First-principles data

| Crystal | Symmetry | System | Functional | Remark | Result | measured |
|---|---|---|---|---|---|---|
| Rb2TeCl4Br2 | I4/mmm | - | PBEsol | - | lowest q = 0 optical phonon frequency ν_opt (minus sign if imaginary) -30.40 cm⁻¹; average high-frequency dielectric constant 3.697; isotropically averaged refractive index n(λ → ∞) 1.923; Δn (ne − no) 0.118 | - |
| CoZnAl2 | Cmcm | - | r²SCAN+rVV10 | - | calculated E_gap 0.00 eV | - |
| Nb5B6 | Cmmm | - | OFR2 | - | density of states within about 0.4 eV of the Fermi energy 0.287 states/eV per atom | - |
| Mn4Cu3Al | Immm | - | PBEsol | - | mean atomic volume 11.2 Å³/atom | - |
| La3Pd2Ni2Zn4 | Immm | - | PBE | - | mean atomic volume 20.0 Å³/atom | - |
| Mg3Hg3Se5Te | P3m1 | - | PET-OMat-S+D3(BJ) (machine-learned potential) | - | compression modulus 46 GPa | - |
| Rh2CoBi | I4/mmm | collinear up-up-down state | HSE12s | - | density of states within about 0.4 eV of the Fermi energy 0.271 states/eV per atom; degree of spin polarisation around EF -2.32 %; maximum local spin moment 2.569 μ_B | - |
| Ba2CuInO3S | P4/nmm | shear strain of +4.5% between the [110] and [001] directions | TPSS | - | shear stress σs 1.957 GPa | - |
| Ba2SrHf3O9 | Cmmm | - | PBEsol | - | mean atomic volume 14.1 Å³/atom | - |
| Pb2MnMoO6 | I4/m | - | vdW-DF-cx | - | calculated E_gap 0.00 eV | - |
| C3H5N9 | P-1 | - | HSE06+BSE | - | exciton binding energy (lowest direct state) 1.600 eV; lowest bright exciton energy 3.638 eV; real part of the complex refractive index at 589 nm with excitonic effects 1.775 | - |
| As2O3 | R3m | - | r²SCAN+D3(BJ) | - | mean atomic volume 18.0 Å³/atom | As2O3 (P21/c): volume = 16.56 Å³/atom (diffraction) |
| TiNb5NiPt | Pmm2 | biaxial ε∥ = -0.75%, (100) plane | HISS+SOC | - | calculated E_gap 0.00 eV | - |
| Pb3CdSSe3 | P4mm | biaxial ε∥ = -1%, (001) plane | PET-OMat-S (machine-learned potential) | - | strain-induced change in total energy 2.127 meV/atom; ⟨σ∥⟩ (tension positive) -1.246 GPa | - |
| Y2Ti2Rh3 | R-3m | - | PBEsol | - | density of states within about 0.2 eV of the Fermi energy 0.675 states/eV per atom | - |
| Pb2NbTaO6 | P4/mmm | at 8 gigapascals | r2SCAN | - | density of states within about 0.2 eV of the Fermi energy 0.399 states/eV per atom | - |
| BeCaO2 | I-42d | under biaxial strain of +1.5% in the (001) plane, other dimensions fixed | PBEsol | - | median optical transition energy 8.976 eV; strain-induced change in total energy 5.081 meV/atom; ⟨σ∥⟩ (tension positive) 5.648 GPa | - |
| GaAlNAs | P3m1 | - | PBEsol | - | mean atomic volume 16.5 Å³/atom | - |
| Fe3Ni2 | P4/mmm | - | PBEsol | - | density of states within about 0.2 eV of the Fermi energy 0.719 states/eV per atom; degree of spin polarisation around EF -9.43 %; maximum local spin moment 2.512 μ_B | Fe0.6Ni0.4 (alloy, Fm-3m): ordered moment = 2.44 μB (polycrystal, for Fe, 298 K, disordered, neutron scattering) |
| ilmenite-type ZnGeO3 | - | shear strain of +0.75% between the [0001] and [1-100] directions | r2SCAN | - | electron band mass 0.25 m0 | - |
| In3AlGa2P3Sb3 | P31m | with the lattice vectors of In3AlGa2As3Sb3 | r2SCAN | - | polycrystalline shear modulus in the Voigt-Reuss-Hill approximation 31.92 GPa; polycrystalline Young's modulus (Hill) 78.12 GPa; second-order elastic constant C11 94.65 GPa; second-order elastic constant C12 28.89 GPa; second-order elastic constant C13 16.71 GPa; second-order elastic constant C33 110.1 GPa | - |
| C4H2N2O4 | P21/c | - | r²SCAN+D3(BJ) | - | mean atomic volume 9.6 Å³/atom | volume = 10.12 Å³/atom (293 K, diffraction) |
| Ni2Se3 | R-3m | with the lattice vectors of Pt2Se3 | rev-vdW-DF2 | - | density of states within about 0.2 eV of the Fermi energy 0.652 states/eV per atom | - |
| HgB2GeO6 | R-3 | - | MACE-MPA-0 (machine-learned potential) | without LO-TO splitting | highest Γ-point phonon frequency 1164 cm⁻¹ | - |
| Ca5MgTe5S | Cm | - | PBEsol | - | formation enthalpy -1.57 eV/atom | - |
| ScGaMgO4 | R3m | - | PBEsol | - | mean atomic volume 11.2 Å³/atom | - |
| LiCa2AgCl6 | R3 | at 1 gigapascals | HSE06 | - | unit-cell parameter a 6.754 Å; c-axis length 18.40 Å; density 2.793 g/cm^3; average nearest-neighbor distance 2.603 Å; minimum distance from Ag to its nearest neighbors 2.646 Å; longest Ag–neighbour distance in the first coordination sphere 2.938 Å | - |
| TaWSSe3 | P-3m1 | at 2 gigapascals | r²SCAN+D3(BJ)-ATM+SOC | - | density of states within about 0.4 eV of the Fermi energy 0.307 states/eV per atom | - |
| rock salt GaAs | - | - | r2SCAN | - | formation enthalpy -0.04 eV/atom | GaAs (F-43m): formation enthalpy = -71 kJ/mol (298 K) |
| ReWSe4 | P-3m1 | - | rev-vdW-DF2 | - | density of states within about 0.4 eV of the Fermi energy 0.543 states/eV per atom | - |
| TiAlV2Pd12 | I4/mmm | - | MACE-MPA-0 (machine-learned potential) | - | second-order elastic constant C44 109.4 GPa; ν_VRH 0.297; polycrystalline longitudinal elastic wave velocity vl 5.326 km/s; transverse acoustic velocity vT in polycrystalline form 2.862 km/s; Debye temperature ΘD from the average sound velocity 385.8 K | - |
| cubic Ag3PO4 | - | uniaxial strain ε = -1.6% along [001] | HSE06 | - | density 6.272 g/cm^3; average nearest-neighbor distance 1.857 Å; minimum distance from O to its nearest neighbors 1.545 Å; longest O–neighbour distance in the first coordination sphere 1.545 Å; average lateral strain 0.635 % | unstrained Ag3PO4 (P-43n): density = 6.37 g/cm³ |